Calculated properties

1. InPd3 in Pm-3m, no. 221: LDA volume 15 Å³/atom
2. Ga2CuAsS2 in I-4m2, no. 119: r2SCAN+D3(BJ) volume 20 Å³/atom
3. ordered AlAs0.4Sb0.6 in I-4m2, no. 119, (001) biaxial strain, ε = +2%: MS0 volume 28 Å³/atom
4. rutile SnO2 in P4_2/mnm, no. 136, uniaxially strained by +3.6% along [001]: LDA volume 12 Å³/atom; vs experiment: unstrained SnO2 (P42/mnm): volume = 11.91 Å³/atom (diffraction)
5. pyrite-type PtN2: optB86b-vdW volume 9 Å³/atom
6. ordered Hg0.2Zn0.8Te in I-4, no. 82: PBEsol volume 29 Å³/atom
7. rhombohedral Sb2Te3 in R-3m, +0.8% uniaxial strain along [1-100]: MACE-MPA-0+D3(BJ) (machine-learned potential) volume 32 Å³/atom; vs experiment: unstrained Sb2Te3 (R-3m): volume = 31.97 Å³/atom (302 K, diffraction)
8. chalcopyrite GaCuTe2 in I-42d, no. 122, uniaxially strained by +3% along [100]: PET-OMat-S (machine-learned potential) volume 28 Å³/atom
9. PbSrO3 in I4/mcm, no. 140: r2SCAN50 volume 14 Å³/atom; vs experiment: PbSrO3 (Pnma): volume = 14.54 Å³/atom (diffraction)
10. CrNb5 in Cmmm, no. 65: PET-OMat-S (machine-learned potential) volume 17 Å³/atom
11. Ca2SiO4 in P2_1/m, no. 11: rigid-ion Morse (force field) (remark: doubtful) volume 13 Å³/atom; vs experiment: Ca2SiO4 (P21/c): volume = 12.32 Å³/atom (diffraction)
12. NbLiO3 in P-1, no. 2: PBEsol volume 12 Å³/atom; vs experiment: NbLiO3 (R3c): volume = 10.62 Å³/atom (diffraction)
13. HfRaO3 in Pm-3m, no. 221: r2SCAN volume 15 Å³/atom
14. rock-salt InN, uniaxially strained by +0.5% along [111]: LDA volume 12 Å³/atom; vs experiment: unstrained InN (P63mc): volume = 15.39 Å³/atom (diffraction)
15. Ti2TaSn in Ama2: r2SCAN volume 18 Å³/atom
16. GaMoHf in P4/nmm, no. 129: HISS volume 17 Å³/atom
17. AuAg3CsRbP2 in Cm, no. 8: HISS+SOC volume 33 Å³/atom
18. LaTiNi2Zn in I-4m2: HSE06 volume 17 Å³/atom
19. YScAuAg in P4mm: PET-MAD-S 1.6 (machine-learned potential) volume 22 Å³/atom
20. Au4Ag4Ge in I4/mmm, no. 139: HISS volume 17 Å³/atom
21. scheelite-type ZrSiO4, at 15 GPa: rigid-ion Morse (force field) volume 9 Å³/atom; vs experiment: ZrSiO4 (I41/a) at ambient pressure: volume = 9.81 Å³/atom (diffraction)
22. LaLuNb2O8 in Cm: MACE-MPA-0 (machine-learned potential) volume 14 Å³/atom
23. Ag2CdSnSe4 in I-42m: optB88-vdW volume 29 Å³/atom
24. AuBa2P in Fm-3m, no. 225: PET-OMat-S (machine-learned potential) volume 31 Å³/atom
25. InSbO3 in R3m, no. 160, at 6 GPa: PBEsol volume 15 Å³/atom
26. Ni2SiO4 in Fd-3m, -0.8% biaxial strain in the (110) plane: Hartree-Fock volume 9 Å³/atom; vs experiment: unstrained Ni2SiO4 (Fd-3m): volume = 9.30 Å³/atom (293 K, diffraction)
27. ordered In0.75Ga0.25 in Pm-3m, no. 221: r2SCAN volume 24 Å³/atom
28. Co2Pt in Cmcm, no. 63: EAM (force field) volume 12 Å³/atom
29. SnInCu2Sb2 in R3m, no. 160: HSE06 volume 23 Å³/atom
30. WCoPt in Imm2, +1% uniaxial strain along [010]: PET-OMat-S (machine-learned potential) volume 14 Å³/atom
31. ScZn2NO2 in Cmc2_1, no. 36: r2SCAN volume 12 Å³/atom
32. Cu2Sc2Ba3O5S2 in I4/mmm, no. 139, uniaxially strained by -2.25% along [001]: r2SCAN volume 16 Å³/atom